Computed values

1. Si7C (space group P3m1): GFN1-xTB (tight binding) calculated Eg 0.00 eV
2. ThAg2 (11-20) (space group P6/mmm), thickness t = 7.2 Å: PET-MAD-S 1.6 (machine-learned potential) surface energy σ 1.31 J/m^2
3. TaAl (space group R-3m), neutral aluminum-site vacancy, 32-atom supercell: revPBE density of states within about 0.4 eV of the Fermi energy 0.764 states/eV per atom
4. Li2Ag3Au3 (space group P-6m2), gallium substituting for lithium (site 2 of 2), 25% Ga-doped: PBE+D4 (remark: doubtful: the k-mesh, or the interpolation on it, may be too coarse) density of states within about 0.4 eV of the Fermi energy 0.300 states/eV per atom
5. CSiO4 (space group I4_1md): r2SCAN meta-GGA a 5.486 Å, c 7.543 Å
6. Sr2ZrTiO6 (space group I4/m): PET-OMAD-S (machine-learned potential) mean atomic volume 12.7 Å³/atom
7. MoB-type WB, tantalum substituting for tungsten, 5% Ta-doped: DFT (PBE) density of states within about 0.4 eV of the Fermi energy 0.300 states/eV per atom
8. TiSe (001) (space group Pnma), thickness t = 9.3 Å: r2SCAN meta-GGA work function Φ 3.96 eV
9. Ba2SrPt3Sb3 (space group R32): optB88-vdW density of states within about 0.2 eV of the Fermi energy 0.556 states/eV per atom
10. ordered Si0.5Ge0.375Sn0.125 (space group P3m1), lead substituting for tin, 1 of 4 replaced: DFT (PBEsol) substitutional energy 0.81 eV
11. Ru2Al3 (space group I4/mmm): LDA (VWN) density of states within about 0.2 eV of the Fermi energy 0.270 states/eV per atom
12. MoSeS (space group P-3m1), arsenic substituting for selenium (site 2 of 2), 1 of 12 replaced: r2SCAN meta-GGA calculated width of the largest electronic gap close to EF 0.310 eV, calculated electronic gap between occupied and empty levels 0.000 eV; vs observed: MoSeS (P3m1): band gap 1.96 eV (film, 1 layer, 13 K, scanning tunnelling spectroscopy)